First-principles data

Crystal	Symmetry	Case	Method	Remark	Result	expt.
K2OsBr6 (potassium osmium bromide)	C2/m	-	GGA-PBEsol	-	N(E) within ~0.2 eV of EF 0.541 states/eV per atom; DOS spin polarization near EF -97.54 %; highest spin magnetic moment among all atomic sites 1.262 Bohr magnetons	-
Au2Al	-	(001) film, about 11 Å thick	r²SCAN	-	N(E) within ~0.2 eV of EF 0.280 states/eV per atom	-
SnGeSi	P-3m1	-	WC	-	N(E) within ~0.4 eV of EF 0.225 states/eV per atom	-
In4GaNAs4	I-4	-	LDA	-	calculated gap between the highest occupied and lowest unoccupied levels 0.000 eV	-
TeAsI	P21/m	-	MACE-MPA-0+D3(BJ) (machine-learned potential)	-	lowest zone-center optical phonon frequency (negative if imaginary) 51.78 cm-1	-
HfMo3Se2Te6	P3m1	Sb substitutional on Te (Sb_{Te}) (site 6 of 6), 1 of 24 replaced	r2SCAN+rVV10	-	substitutional energy 1.05 eV	-
HfTaSe (hafnium tantalum selenide)	P4/nmm	W substitutional on Ta (W_{Ta}), 1 of 8 replaced	optB88-vdW	-	N(E) within ~0.4 eV of EF 0.528 states/eV per atom	-
Y2Ge2Bi	P4/mbm	Sn substitutional on Bi (Sn_{Bi}), 1 of 6 replaced	GGA-PBEsol	-	N(E) within ~0.4 eV of EF 0.542 states/eV per atom	-
Sc-Ag-Cu-Al compound Sc4AgCu2Al	R-3m	neutral antisite Cu on the Ag sublattice (Cu_{Ag}), vs. pure elements, 32 atoms/cell	r²SCAN	-	formation enthalpy -0.08 eV	-
La-Co-Bi compound La3CoBi	I4/mcm	-	WC	-	N(E) within ~0.2 eV of EF 0.631 states/eV per atom	-
Ga3Al2NP4(010)	Cm	d_slab = 3.7 Å	LDA	-	calculated bandgap 2.27 eV	-
B1 CdO	-	-	rev-vdW-DF2	-	volume per atom 13.3 Å3/atom	volume = 12.95 Å³/atom (diffraction)
Cu3Au-type Pt3In(111)	-	d_slab = 9.2 Å	PBEsol+SOC	-	vacuum work function 5.01 eV	-
Fe3Ge (iron germanide)	Fm-3m	(110)-oriented surface, d_slab = 6.0 Å	GGA-PBEsol	-	vacuum work function 4.79 eV	-
Hf-Mn-Ir compound Hf3MnIr2	P4/mmm	-	r2SCAN+rVV10	doubtful: it includes the strain energy of another functional's geometry	ΔEf -0.72 eV/atom	-
Zr-Ir-Ga compound Zr3IrGa5	P-62m	(10-10)-oriented surface, d_slab = 11.5 Å	GGA-PBEsol	-	γ_surf 1.63 J/m²	-
rutile-type SiO2(100)	-	d_slab = 6.3 Å	non-SCC DFTB (tight binding)	-	γ_surf 0.87 J/m²	SiO2 (phase not stated): mean surface energy = 0.287 J/m² (surface free energy in vacuo)
Cd4SnGeO8	F-43m	-	HSE	-	calculated largest eigenvalue gap in the neighborhood of the Fermi level 2.026 eV; calculated gap between the highest occupied and lowest unoccupied levels 2.026 eV	-
Zr-Ni compound Zr5Ni2	P-1	neutral antisite Ni on the Zr sublattice (Ni_{Zr}) (site 3 of 3), 28-atom simulation cell, Zr-rich chemical potentials	HSE	doubtful: it includes the strain energy of another functional's geometry	formation enthalpy 1.34 eV	-
Sr2CuO3 (strontium copper oxide)	Immm	Na substitutional on Sr (Na_{Sr}), 1 of 10 replaced	PBEsol+DMFT	-	maximum PM-phase persistent d-shell moment 0.228 Bohr magnetons; largest instantaneous d-shell moment m_inst 0.825 Bohr magnetons	-
Ba2ZnS3 (barium zinc sulfide)	Pnma	neutral missing S atom (V_{S}) (site 2 of 3), 48 atoms per supercell	HSE	-	calculated largest eigenvalue gap in the neighborhood of the Fermi level 1.450 eV; calculated gap between the highest occupied and lowest unoccupied levels 0.634 eV	undoped Ba2ZnS3 (Pnma): band gap = 3.18 eV (powder, optical absorption spectrum)
Sr9Sn3O2 (strontium tin oxide)	P-3m1	Ge substitutional on Sn (Ge_{Sn}) (site 2 of 2), 1 of 6 replaced	vdW-DF2	doubtful: it includes the strain energy of another functional's geometry	substitutional energy 0.49 eV	-
Cu3AsSe4	I-42m	S substitutional on Se (S_{Se}), 1 of 16 replaced	HSE	-	N(E) within ~0.4 eV of EF 0.041 states/eV per atom	-
NbSiSb	P4/nmm	(101) surface, 13.3 Å film	r2SCAN+SOC	-	calculated bandgap 0.00 eV	-
half-Heusler ZrRuSb	-	-	HSE	-	N(E) within ~0.4 eV of EF 0.954 states/eV per atom	-
Mg-Ce-Pt-Cu compound Mg4Ce2PtCu	Amm2	-	LDA	-	volume per atom 20.9 Å3/atom	-
Hf5CN4	I4/mmm	neutral missing Hf atom (V_{Hf}) (next to 4 C and 2 N), 50 atoms per supercell	HSE	-	N(E) within ~0.4 eV of EF 0.201 states/eV per atom	-
Pu-Zn compound PuZn2	Fd-3m	W substitutional on Pu (W_{Pu}), 1 of 8 replaced	r2SCAN+SOC	-	N(E) within ~0.4 eV of EF 1.052 states/eV per atom; total magnetic moment per cell 37.29 Bohr magnetons; highest spin magnetic moment among all atomic sites 5.152 Bohr magnetons; maximum absolute site-resolved orbital moment m_orb 1.473 Bohr magnetons	-
Mg6RhAg	I4/mmm	(100) surface, 6.8 Å film	sX-LDA	-	vacuum work function 3.87 eV	-
Y2Sc2AlN5 (yttrium scandium aluminum nitride)	C2/m	(100)-oriented surface, d_slab = 9.4 Å	r2SCAN+SOC	-	γ_surf 2.99 J/m²	-
Ni5Si (nickel silicide)	-	(010)-cut slab, t ≈ 11 Å, outermost Ni atoms replaced with Cu	r²SCAN	-	N(E) within ~0.2 eV of EF 0.831 states/eV per atom	-
Mo-Cu-Ru-Ni compound MoCu2Ru2Ni3	Pmm2	-	r²SCAN	-	ΔEf 0.18 eV/atom	-